Computed values

Formula & Symmetry & Functional & Result & measured \\
\hline
AgCo7 & Fm-3m, no. 225 & r2SCAN & density ρ 9.257 g/cm^3; mean distance to the closest neighbouring atom 2.546 Å; lattice parameter along the a axis 7.201 Å; Co-site bond length averaged over the 12 nearest neighbours 2.546 Å & - \\
Nb3HfSi2Ge2 & Pm, no. 6 & r2SCAN & density ρ 8.335 g/cm^3; mean distance to the closest neighbouring atom 2.548 Å; lattice parameter along the a axis 5.108 Å; unit-cell parameter b 3.749 Å; c-axis lattice parameter 6.852 Å; conventional unit-cell parameter β 90.51 deg & - \\
Sn2ZrS2Te2Se2 & C2/m, no. 12 & rev-vdW-DF2 & density ρ 5.366 g/cm^3; mean distance to the closest neighbouring atom 2.707 Å; lattice parameter along the a axis 14.04 Å; unit-cell parameter b 3.768 Å; c-axis lattice parameter 9.847 Å; conventional unit-cell parameter β 106.7 deg & - \\
Gd2CN2O2 & P-3m1, no. 164 & PBEsol & density ρ 6.436 g/cm^3; mean distance to the closest neighbouring atom 1.818 Å; lattice parameter along the a axis 3.755 Å; c-axis lattice parameter 8.168 Å; Gd-site bond length averaged over the 7 nearest neighbours 2.398 Å & a = 3.781 Å (powder X-ray diffraction) \\
SnFeCe3 & Pm-3m, no. 221 & PBEsol & density ρ 7.962 g/cm^3; mean distance to the closest neighbouring atom 2.700 Å; lattice parameter along the a axis 4.988 Å; Ce-site bond length averaged over the 2 nearest neighbours 2.494 Å & - \\
Ca2HfS4 & Pbam & r2SCAN & density ρ 4.056 g/cm^3; mean distance to the closest neighbouring atom 2.613 Å; lattice parameter along the a axis 6.997 Å; unit-cell parameter b 11.72 Å; c-axis lattice parameter 3.864 Å; Ca-site bond length averaged over the 7 nearest neighbours 2.916 Å & - \\
ReTiV2S8 & Amm2, no. 38 & r2SCAN+D3(BJ) & density ρ 4.671 g/cm^3; mean distance to the closest neighbouring atom 2.352 Å; lattice parameter along the a axis 12.06 Å; unit-cell parameter b 6.344 Å; c-axis lattice parameter 11.02 Å & - \\
Ga2In3BP6 & P3m1, no. 156 & r2SCAN & density ρ 4.371 g/cm^3; mean distance to the closest neighbouring atom 2.326 Å; lattice parameter along the a axis 3.921 Å; c-axis lattice parameter 19.42 Å; mean first-shell distance ⟨R⟩ for the P site 2.405 Å & - \\
Au12WMg3 & P4/mmm, no. 123 & r2SCAN & density ρ 15.69 g/cm^3; mean distance to the closest neighbouring atom 2.879 Å; lattice parameter along the a axis 4.163 Å; c-axis lattice parameter 16.00 Å; Au-site bond length averaged over the 12 nearest neighbours 2.906 Å & - \\
BiTiZr2 & Cmcm, no. 63 & PBEsol & density ρ 8.418 g/cm^3; mean distance to the closest neighbouring atom 2.890 Å; lattice parameter along the a axis 3.906 Å; unit-cell parameter b 20.09 Å; c-axis lattice parameter 4.418 Å; Zr-site bond length averaged over the 12 nearest neighbours 3.118 Å & - \\
CuCePO & R-3m, no. 166 & PBEsol & density ρ 6.682 g/cm^3; mean distance to the closest neighbouring atom 2.330 Å; lattice parameter along the a axis 3.843 Å; c-axis lattice parameter 29.22 Å; Cu-site bond length averaged over the 4 nearest neighbours 2.329 Å & - \\
SnCdPb2Se4 & P3m1, no. 156 & HSE06 & density ρ 5.551 g/cm^3; mean distance to the closest neighbouring atom 2.786 Å; lattice parameter along the a axis 4.285 Å; c-axis lattice parameter 18.09 Å; Sn-site bond length averaged over the 4 nearest neighbours 2.982 Å & - \\
Sn2Pt2Mg3 & R-3m, no. 166 & r2SCAN & density ρ 8.614 g/cm^3; mean distance to the closest neighbouring atom 2.726 Å; lattice parameter along the a axis 4.611 Å; c-axis lattice parameter 22.00 Å; Sn-site bond length averaged over the 10 nearest neighbours 2.937 Å & - \\
CdInTlGeS4 & I222, no. 23 & r2SCAN & density ρ 5.264 g/cm^3; mean distance to the closest neighbouring atom 2.532 Å; lattice parameter along the a axis 6.526 Å; unit-cell parameter b 7.779 Å; c-axis lattice parameter 7.861 Å; S-site bond length averaged over the 2 nearest neighbours 2.408 Å & - \\
KCuIn2Se4 & I-42m & r2SCAN & density ρ 4.559 g/cm^3; mean distance to the closest neighbouring atom 2.577 Å; lattice parameter along the a axis 6.127 Å; c-axis lattice parameter 12.58 Å; K-site bond length averaged over the 4 nearest neighbours 3.031 Å & - \\
Sc3ZrIr2Rh2 & P4mm & r2SCAN & density ρ 9.987 g/cm^3; mean distance to the closest neighbouring atom 2.793 Å; lattice parameter along the a axis 3.197 Å; c-axis lattice parameter 13.28 Å; Sc-site bond length averaged over the 14 nearest neighbours 2.986 Å & - \\